Calculated properties

At the DFT (r2SCAN) level, ZnSbSe (Pmn21) shows a formation energy of -0.2 eV per atom.
At the DFT-PBEsol level, hexagonal La<sub>3</sub>PdAl<sub>3</sub>Si<sub>2</sub> (P-62m, hexagonal) shows a lowest optical phonon at the zone centre (negative if imaginary) of 80.68 cm⁻¹, a resistivity from phonons at 300 K (in the basal plane) of 88.17 μΩ cm, a resistivity from phonons at 300 K (along c) of 104.8 μΩ cm, an electron-phonon coupling constant λ of 0.639 and an electrons' mean free path at 300 K of 3.412 nm.
According to DFT (r2SCAN), tetragonal CsKCd<sub>2</sub>Cl<sub>4</sub>Br<sub>2</sub> (I4/mmm, tetragonal) has a hole mass (harmonic mean over directions) of 0.558 m_e and a highest zone-centre vibration of the computed cell of 266.6 cm⁻¹.
At the optB88-vdW level, orthorhombic RbSr<sub>2</sub>TaO<sub>5</sub> (Immm, orthorhombic) shows a theoretical band gap of 3.3 eV.
According to optB88-vdW, tetragonal LaZr<sub>2</sub>Zn (P4/mmm, tetragonal) (remark: doubtful: it includes the strain energy of another functional's geometry) has a formation energy of 0.0 eV per atom.
According to Tersoff (force field), beta-BeO (-2% [110] uniaxial strain) has a volume of 8 Å³ per atom. As measured, unstrained BeO (P42/mnm) has a volume of 6.97 Å³/atom (diffraction).
At the DFT-PBEsol level, Ta5NbC4 (P4/m) shows a theoretical band gap of 0.0 eV.
At the DFT-PBEsol level, rhombohedral AlBAsSb (R3m, rhombohedral) (under 4 GPa pressure) shows a volume of 18 Å³ per atom.
According to DFT (r2SCAN), hexagonal FrLaO<sub>2</sub> (P6<sub>3</sub>/mmc, hexagonal) (same cell size and shape as FrYO<sub>2</sub>) has a mean distance to the nearest neighbour of 2.565 Å and a mean distance from the La site to its 6 nearest neighbours of 2.402 Å.
According to hybrid DFT (HSE06), rhombohedral Rb<sub>4</sub>SeTe (R-3m, rhombohedral) (-3.6% equibiaxial strain in (11-20)) has a volume of 46 Å³ per atom.
According to DFT-PBEsol, LuScV2O8 (I-4m2) has a static dielectric constant of 16.
According to PET-MAD-S 1.6 (machine-learned potential), tetragonal NaCuHgSiS<sub>4</sub> (I-4, tetragonal) has a shear modulus (Hill average) of 18.74 GPa, a Young's modulus (Hill average) of 50.65 GPa, an elastic constant C11 of 75.57 GPa, an elastic constant C12 of 48.98 GPa, an elastic constant C13 of 47.70 GPa and an elastic constant C33 of 71.55 GPa.